{"formula": "InGaSe2", "sg": "R3m", "case": "sheet, 2 layers", "xc": "BLYP+D3(BJ)", "calculated smallest direct gap [eV]": 0.912}
{"formula": "InGaPAs", "sg": "R3m", "case": "(11-20) surface, 6.2 Å film", "xc": "HSE", "calculated smallest direct gap [eV]": 1.259}
{"formula": "CdCl2 (cadmium dichloride)", "sg": "R-3m", "case": "freestanding sheet, 1L", "xc": "revPBE+D3(BJ)", "calculated smallest direct gap [eV]": 4.075, "measured": "bulk CdCl2 (R-3m): band gap 6.4 eV (single crystal, near-normal-incidence reflectance)"}
{"formula": "ZrGeO4 (zirconium orthogermanate)", "sg": "Cmmm", "case": "(100) slab, t_film = 13.1 Å", "xc": "HSE06@PBE", "calculated smallest direct gap [eV]": 2.861}
{"formula": "(001)-oriented scheelite-type CaZnF4 surface", "case": "t_film = 11.0 Å", "xc": "HSE06@PBE", "calculated smallest direct gap [eV]": 7.506}
{"formula": "SrSbSe2F", "sg": "P4/nmm", "xc": "HSE06@PBE", "remark": "doubtful: the gap is so narrow that the bands may be crossed or inverted", "calculated smallest direct gap [eV]": 0.086}
{"formula": "ZrSn2S6", "sg": "C2/m", "case": "freestanding sheet, 1L", "xc": "GLLB-SC", "calculated smallest direct gap [eV]": 2.589}
{"formula": "In5P2AsSb2", "sg": "Cm", "xc": "HSE03", "calculated smallest direct gap [eV]": 0.275}
{"formula": "SnSi5", "sg": "P3m1", "xc": "HSE06@PBE", "remark": "doubtful: the step to a band edge, which was taken from another method's bands, may not hold here", "calculated smallest direct gap [eV]": 0.919}
{"formula": "w-boron nitride", "sg": "P63mc", "xc": "HSE", "calculated smallest direct gap [eV]": 9.968, "measured": "BN (hexagonal (layered), P63/mmc): smallest direct gap 6.42 eV (film, 300 K, photocurrent excitation spectroscopy)"}
{"formula": "(110)-oriented zircon-type hafnium(IV) silicate surface", "case": "t_film = 7.0 Å", "xc": "GGA-PBE", "calculated smallest direct gap [eV]": 4.173}
{"formula": "GeSb2Te4 (GST-124)", "sg": "R3m", "case": "freestanding sheet, 1L", "xc": "rVV10", "calculated smallest direct gap [eV]": 0.498}
{"formula": "rhombohedral germanium(II) telluride", "xc": "GGA-PBE", "calculated smallest direct gap [eV]": 0.758}
{"formula": "(110)-oriented MgZnHF3 surface", "sg": "Cmcm", "case": "t_film = 4.5 Å", "xc": "GGA-PBE", "calculated smallest direct gap [eV]": 6.323}
{"formula": "BiSbTe3", "sg": "R3m", "case": "freestanding sheet, 1L", "xc": "PBE0@PBE", "calculated smallest direct gap [eV]": 1.945}
{"formula": "(001)-oriented Li2HOI surface", "sg": "Pnma", "case": "t_film = 13.2 Å", "xc": "r²SCAN", "calculated smallest direct gap [eV]": 4.389}
{"formula": "ordered AlSe0.5S0.5", "sg": "P63mc", "case": "freestanding sheet, 1L", "xc": "LDA", "calculated smallest direct gap [eV]": 2.643}
{"formula": "α-tin(II) oxide", "sg": "P4/nmm", "case": "freestanding sheet, thickness of 4 layers", "xc": "PBE+D3", "calculated smallest direct gap [eV]": 1.832, "measured": "bulk SnO (P4/nmm): smallest direct gap 2.27 eV"}
{"formula": "rock-salt calcium monoselenide", "xc": "HSE06@PBE", "calculated smallest direct gap [eV]": 4.173, "measured": "smallest direct gap 4.9 eV (NaCl structure, 2 K, at X)"}
{"formula": "rock-salt NaCl", "sg": "Fm-3m", "case": "(110) surface, 4.0 Å film", "xc": "HSE06@PBE", "calculated smallest direct gap [eV]": 5.768, "measured": "bulk NaCl (NaCl structure, Fm-3m): band gap 8.5 eV (approximate value)"}
{"formula": "(11-20)-oriented CdHgSSe surface", "sg": "P3m1", "case": "t_film = 8.6 Å", "xc": "HSEsol", "calculated smallest direct gap [eV]": 1.944}
{"formula": "zinc-blende GaSb", "sg": "F-43m", "case": "(110) surface, 13.0 Å film", "xc": "r²SCAN", "calculated smallest direct gap [eV]": 1.013, "measured": "bulk GaSb (sphalerite, F-43m): band gap 0.7 eV"}
{"formula": "(010)-oriented Ga2AlAs3 surface", "sg": "Cm", "case": "t_film = 6.0 Å", "xc": "HSE06@PBE", "calculated smallest direct gap [eV]": 1.114}
{"formula": "Ga2SeS", "sg": "P-3m1", "case": "sheet, 1 layer", "xc": "HSE06@PBE", "calculated smallest direct gap [eV]": 3.242}
{"formula": "ScAlN2", "sg": "P3m1", "case": "(11-20) surface, 10.0 Å film", "xc": "WC", "calculated smallest direct gap [eV]": 2.445}
{"formula": "ScAlO3 (scandium orthoaluminate)", "sg": "R3c", "case": "(11-20) slab, t_film = 10.2 Å", "xc": "GGA-PBEsol", "calculated smallest direct gap [eV]": 3.815}
{"formula": "In6Se5S", "sg": "Cm", "case": "freestanding sheet, 1L", "xc": "PBE0@PBE", "calculated smallest direct gap [eV]": 3.091}
{"formula": "In2AlAs2Sb", "sg": "Imm2", "case": "(010) surface, 8.7 Å film", "xc": "HSE", "calculated smallest direct gap [eV]": 1.420}
{"formula": "(100)-oriented K5Ba2Sb3 surface", "sg": "I4/mmm", "case": "t_film = 11.6 Å", "xc": "LDA", "calculated smallest direct gap [eV]": 0.530}
{"formula": "(100)-oriented ordered Ga0.2Al0.8P surface", "sg": "Imm2", "case": "t_film = 3.9 Å", "xc": "GGA-PBEsol", "calculated smallest direct gap [eV]": 2.162}
{"formula": "monoclinic ZrO2", "sg": "P21/c", "case": "(010) surface, 5.2 Å film", "xc": "r²SCAN", "calculated smallest direct gap [eV]": 2.652, "measured": "bulk ZrO2 (monoclinic, P21/c): smallest direct gap 5.3 eV (electron energy loss spectroscopy)"}
{"formula": "(010)-oriented ordered Zr0.5Ti0.5O2 surface", "sg": "P21/m", "case": "t_film = 3.6 Å", "xc": "GGA-PBEsol", "calculated smallest direct gap [eV]": 3.751, "measured": "bulk Zr0.5Ti0.5O2 (alloy, Pbcn): band gap 3.65 eV (diffuse reflectance at room temperature)"}